Task: estimate the GGA-PBE result for ordered CsTlBr<sub>0.5</sub>Cl<sub>2.5</sub> in I4mm, #107 (-3.6% uniaxial strain along [100]).
Answer: calculated min. direct gap 1.308 eV

Q: What does HSEsol give for a two-dimensional structure of H8 Mg1 Y2?
A: The calculated min. direct gap is 3.895 eV.

Task: estimate the HSE result for Br1 Cs3 I2 in P4/mmm, #123 (+1.5% biaxial strain in the (001) plane).
Answer: calculated min. direct gap 5.044 eV

Task: estimate the HSE06@PBE result for ordered Si<sub>0.5</sub>Ge<sub>2.5</sub>N<sub>4</sub> in Pm, #6 (+1.5% uniaxial strain along [001]).
Answer: calculated min. direct gap 3.918 eV

Task: estimate the rSCAN result for Bi2 Co2 Nb1 Sc1 in R3m, #160 (on the lattice of ScNbCo2Sb2).
Answer: calculated min. direct gap 1.299 eV

Q: What does GGA-PBE give for ordered Sc<sub>0.5</sub>In<sub>0.5</sub>N in Pm, #6?
A: The calculated min. direct gap is 1.601 eV.

Q: What does r²SCAN give for As1 Nb2 O10 Ta1 in Pm, #6?
A: The calculated min. direct gap is 2.711 eV.

Task: estimate the DFT-LDA result for Al1 O4 Sc1 Zn1 in R3m, #160 (+1.5% biaxial strain in the (0001) plane, other dimensions held).
Answer: calculated min. direct gap 3.232 eV

Task: estimate the HSE result for BaCd2P2 in P-3m1 (+1.6% biaxial strain in the (0001) plane, other dimensions held).
Answer: calculated min. direct gap 1.094 eV
Measurements on unstrained BaCd2P2 (P-3m1) find a band gap of 1.51 eV (extrapolated with Varshni's formula, for 0 K, by photoluminescence).

Task: estimate the DFT-LDA result for ordered Cd<sub>0.5</sub>Zn<sub>0.5</sub>O in P3m1, #156 (remark: doubtful: the gap is so narrow that the bands may be crossed or inverted).
Answer: calculated min. direct gap 0.028 eV

Task: estimate the GGA-PBE result for ordered In<sub>1.5</sub>Ga<sub>0.5</sub>O<sub>3</sub> in R3, #146.
Answer: calculated min. direct gap 1.321 eV

Task: estimate the B3LYP result for Ag1 Br2 In1 in P-3m1, #164.
Answer: calculated min. direct gap 2.992 eV

Q: What does HSE06@PBE give for willemite-II Si3N4 in I-43d (+2.25% shear strain between [001] and [110])?
A: The calculated min. direct gap is 5.504 eV.
Experimentally, unstrained Si3N4 (Fd-3m) has a band gap of 4.85 eV (powder, soft X-ray emission and absorption).

Task: estimate the HSE result for Al4TeSeS2 in P3m1.
Answer: calculated min. direct gap 1.934 eV

Q: What does GGA-PBE give for O2 Zr1 in P4<sub>2</sub>/nmc, #137 (+1.6% uniaxial strain along [100])?
A: The calculated min. direct gap is 4.090 eV.
In the lab, O2 Zr1 (tetragonal, P42/nmc) shows a smallest direct gap of 5.87 eV (film, nanostructure, 5 nm layers in Al2O3 nanolaminate, Al2O3 absorption subtracted, optical transmission and reflection).

Task: estimate the r²SCAN result for a two-dimensional structure of Ca1 Cl4 Zn1 (+3% biaxial strain in its plane).
Answer: calculated min. direct gap 4.684 eV